Simulation summary

HSE06 hybrid DFT run on ScIn2GaN4 (Pmm2) finished: a = 3.178 angstrom, lattice parameter b = 4.541 angstrom, c-axis lattice parameter = 6.351 angstrom, density = 7.254 g/cc, ⟨dNN⟩ = 2.197 angstrom
r2SCAN meta-GGA run on Y6P3TeS2 (C2/m) finished: a = 6.984 angstrom, lattice parameter b = 12.09 angstrom, c-axis lattice parameter = 7.058 angstrom, density = 4.832 g/cc, ⟨dNN⟩ = 2.777 angstrom, β (conventional cell) = 109.3 degrees
r2SCAN meta-GGA run on PdNi3Si4 (Amm2), under biaxial strain of +1% in the (100) plane finished: a = 3.256 angstrom, lattice parameter b = 6.214 angstrom, c-axis lattice parameter = 9.606 angstrom, density = 6.748 g/cc, ⟨dNN⟩ = 2.352 angstrom, shortest Si–neighbor distance in the first coordination shell = 2.339 angstrom
HSE06 hybrid DFT run on K3Mg2BiO6 (C2/m) finished: a = 5.561 angstrom, lattice parameter b = 9.644 angstrom, c-axis lattice parameter = 6.367 angstrom, density = 4.785 g/cc, ⟨dNN⟩ = 2.266 angstrom, β (conventional cell) = 106.8 degrees
r2SCAN meta-GGA run on V4InC2As (P-6m2) finished: a = 3.057 angstrom, c-axis lattice parameter = 12.38 angstrom, density = 6.922 g/cc, ⟨dNN⟩ = 2.210 angstrom
HSE06 hybrid DFT run on Ba4SbTe2Br (I4/mmm) finished: a = 6.989 angstrom, c-axis lattice parameter = 14.13 angstrom, density = 4.840 g/cc, ⟨dNN⟩ = 3.453 angstrom
r2SCAN meta-GGA run on Mg3ZnSi2O8 (P-3m1) finished: a = 5.934 angstrom, c-axis lattice parameter = 4.782 angstrom, density = 3.672 g/cc, ⟨dNN⟩ = 1.767 angstrom
r2SCAN meta-GGA run on Ca2NiN2 (I4/mmm) finished: a = 3.558 angstrom, c-axis lattice parameter = 12.07 angstrom, density = 3.628 g/cc, ⟨dNN⟩ = 2.027 angstrom [experiment: a = 3.572, c = 12.194 Å (297 K, diffraction)]
HSE06 hybrid DFT run on barium fluorosilicate (R-3m), +1% [0001] uniaxial strain finished: a = 7.238 angstrom, c-axis lattice parameter = 7.086 angstrom, density = 4.330 g/cc, ⟨dNN⟩ = 1.834 angstrom, shortest Ba–neighbor distance in the first coordination shell = 2.817 angstrom, first-shell Ba bond distance (max.) = 2.888 angstrom [experiment: unstrained BaSiF6 (R-3m): a = 7.185, c = 7.01 Å; unstrained BaSiF6 (rhombohedral, R-3m): density 4.29 g/cm³]
HSE06 hybrid DFT run on Ba2LaBiO6 (C2/m) finished: a = 10.67 angstrom, lattice parameter b = 6.188 angstrom, c-axis lattice parameter = 6.240 angstrom, density = 7.073 g/cc, ⟨dNN⟩ = 2.245 angstrom, β (conventional cell) = 125.1 degrees
HSE06 hybrid DFT run on ZnCrF6 (R-3), +1.2% [0001] uniaxial strain finished: a = 5.143 angstrom, c-axis lattice parameter = 13.48 angstrom, density = 3.733 g/cc, ⟨dNN⟩ = 1.845 angstrom, shortest F–neighbor distance in the first coordination shell = 1.817 angstrom, first-shell F bond distance (max.) = 2.035 angstrom
r2SCAN meta-GGA run on inverse Heusler Mn2RuSn (F-43m) finished: a = 6.311 angstrom, density = 8.713 g/cc, ⟨dNN⟩ = 2.733 angstrom
r2SCAN meta-GGA run on TiSiC2 (P-4m2), under 1.5 GPa finished: a = 3.182 angstrom, c-axis lattice parameter = 4.608 angstrom, density = 3.559 g/cc, ⟨dNN⟩ = 1.937 angstrom, shortest C–neighbor distance in the first coordination shell = 1.908 angstrom, first-shell C bond distance (max.) = 2.024 angstrom
r2SCAN meta-GGA run on CoNi5 (P4/mmm) finished: a = 2.453 angstrom, c-axis lattice parameter = 10.52 angstrom, density = 9.244 g/cc, ⟨dNN⟩ = 2.453 angstrom, shortest Ni–neighbor distance in the first coordination shell = 2.453 angstrom, first-shell Ni bond distance (max.) = 2.474 angstrom
r2SCAN meta-GGA run on Al3P2As (I-4m2), at 2 GPa finished: a = 3.889 angstrom, c-axis lattice parameter = 16.49 angstrom, density = 2.901 g/cc, ⟨dNN⟩ = 2.372 angstrom, shortest Al–neighbor distance in the first coordination shell = 2.363 angstrom, first-shell Al bond distance (max.) = 2.418 angstrom
r2SCAN meta-GGA run on barium thiosilicate (Ama2) finished: a = 10.15 angstrom, lattice parameter b = 10.66 angstrom, c-axis lattice parameter = 7.409 angstrom, density = 3.572 g/cc, ⟨dNN⟩ = 2.384 angstrom [experiment: Ba2SiS4 (orthorhombic, Pnma): density 3.88 g/cm³ (direct density measurement)]
r2SCAN meta-GGA run on Au2CuZn4 (R-3m) finished: a = 4.302 angstrom, c-axis lattice parameter = 20.65 angstrom, density = 10.82 g/cc, ⟨dNN⟩ = 2.586 angstrom
HSE06 hybrid DFT run on Ba2RuInO6 (Fm-3m), +1% biaxial strain in the (111) plane (remark: not the ground state) finished: a = 8.222 angstrom, density = 7.010 g/cc, ⟨dNN⟩ = 2.158 angstrom, shortest In–neighbor distance in the first coordination shell = 2.160 angstrom, first-shell In bond distance (max.) = 2.160 angstrom, out-of-plane strain ε⊥ for the (111) orientation = -0.721 %
HSE06 hybrid DFT run on Na3In3SeS5 (P31m), under 2 GPa finished: a = 6.556 angstrom, c-axis lattice parameter = 6.731 angstrom, density = 4.326 g/cc, ⟨dNN⟩ = 2.673 angstrom, shortest Na–neighbor distance in the first coordination shell = 2.825 angstrom, first-shell Na bond distance (max.) = 2.913 angstrom
r2SCAN meta-GGA run on CoPdNi2 (R3m), under biaxial strain of +1.2% in the (0001) plane finished: a = 2.609 angstrom, c-axis lattice parameter = 24.50 angstrom, density = 9.754 g/cc, ⟨dNN⟩ = 2.476 angstrom, shortest Co–neighbor distance in the first coordination shell = 2.431 angstrom, first-shell Co bond distance (max.) = 2.609 angstrom
r2SCAN meta-GGA run on Si3Ge2Sn (I-4m2), -2.4% [001] uniaxial strain finished: a = 4.047 angstrom, c-axis lattice parameter = 16.73 angstrom, density = 4.220 g/cc, ⟨dNN⟩ = 2.429 angstrom, shortest Sn–neighbor distance in the first coordination shell = 2.577 angstrom, first-shell Sn bond distance (max.) = 2.577 angstrom
HSE06 hybrid DFT run on BaMgO2 (P4/nmm), at 12 GPa finished: a = 3.817 angstrom, c-axis lattice parameter = 7.475 angstrom, density = 5.905 g/cc, ⟨dNN⟩ = 2.112 angstrom, shortest Mg–neighbor distance in the first coordination shell = 1.967 angstrom, first-shell Mg bond distance (max.) = 2.001 angstrom
r2SCAN meta-GGA run on LaBN2 (R-3m), under biaxial strain of -0.75% in the (10-10) plane finished: a = 3.943 angstrom, c-axis lattice parameter = 14.92 angstrom, density = 4.440 g/cc, ⟨dNN⟩ = 1.637 angstrom, shortest B–neighbor distance in the first coordination shell = 1.336 angstrom, first-shell B bond distance (max.) = 1.336 angstrom
r2SCAN meta-GGA run on aluminum monoxycarbide (R-3m) finished: a = 3.062 angstrom, c-axis lattice parameter = 29.26 angstrom, density = 3.437 g/cc, ⟨dNN⟩ = 1.950 angstrom [experiment: Al2CO (wurtzite type, P63mc): density 3.09 g/cm³ (X-ray density, x-ray diffraction)]
HSE06+D3 run on CO2 (Pa-3) finished: a = 5.663 angstrom, density = 1.609 g/cc, ⟨dNN⟩ = 1.162 angstrom, shortest C–neighbor distance in the first coordination shell = 1.162 angstrom, first-shell C bond distance (max.) = 1.162 angstrom [experiment: a = 5.62 Å, density 1.594 g/cm³ (solid, 173 K)]
HSE06 hybrid DFT run on copper(I) nitride (Pm-3m), +3% [111] uniaxial strain finished: a = 3.827 angstrom, density = 6.072 g/cc, ⟨dNN⟩ = 1.913 angstrom, shortest N–neighbor distance in the first coordination shell = 1.913 angstrom, first-shell N bond distance (max.) = 1.913 angstrom, average transverse strain = -1.200 % [experiment: unstrained Cu3N (D0_9, Pm-3m): a = 3.81 Å, density 5.84 g/cm³]
HSE06 hybrid DFT run on NaAcSbH (P-6m2), -1% [0001] uniaxial strain finished: a = 4.850 angstrom, c-axis lattice parameter = 4.581 angstrom, density = 6.632 g/cc, ⟨dNN⟩ = 2.546 angstrom, shortest Sb–neighbor distance in the first coordination shell = 2.800 angstrom, first-shell Sb bond distance (max.) = 2.800 angstrom
HSE06 hybrid DFT run on Cu4TiS4 (I-42m) finished: a = 5.475 angstrom, c-axis lattice parameter = 10.64 angstrom, density = 4.482 g/cc, ⟨dNN⟩ = 2.307 angstrom, average distance between S and its 5 nearest neighbours = 2.336 angstrom
r2SCAN meta-GGA run on LaNi2P2 (I4/mmm) finished: a = 3.991 angstrom, c-axis lattice parameter = 9.698 angstrom, density = 6.843 g/cc, ⟨dNN⟩ = 2.452 angstrom, shortest La–neighbor distance in the first coordination shell = 3.109 angstrom, first-shell La bond distance (max.) = 3.140 angstrom [experiment: a = 4.007, c = 9.632 Å (diffraction)]
r2SCAN meta-GGA run on Mo2IrRh (P4/mmm) finished: a = 2.740 angstrom, c-axis lattice parameter = 3.894 angstrom, density = 13.83 g/cc, ⟨dNN⟩ = 2.740 angstrom, average distance between Ir and its 12 nearest neighbours = 2.745 angstrom, average distance between Rh and its 12 nearest neighbours = 2.745 angstrom
HSE06 hybrid DFT run on RbBaSb (P6_3/mmc) finished: a = 6.112 angstrom, c-axis lattice parameter = 7.528 angstrom, density = 4.698 g/cc, ⟨dNN⟩ = 3.607 angstrom
r2SCAN meta-GGA run on Ga3PAs2 (P3m1), +0.5% [0001] uniaxial strain finished: a = 3.951 angstrom, c-axis lattice parameter = 9.741 angstrom, density = 4.917 g/cc, ⟨dNN⟩ = 2.407 angstrom, shortest As–neighbor distance in the first coordination shell = 2.434 angstrom, first-shell As bond distance (max.) = 2.461 angstrom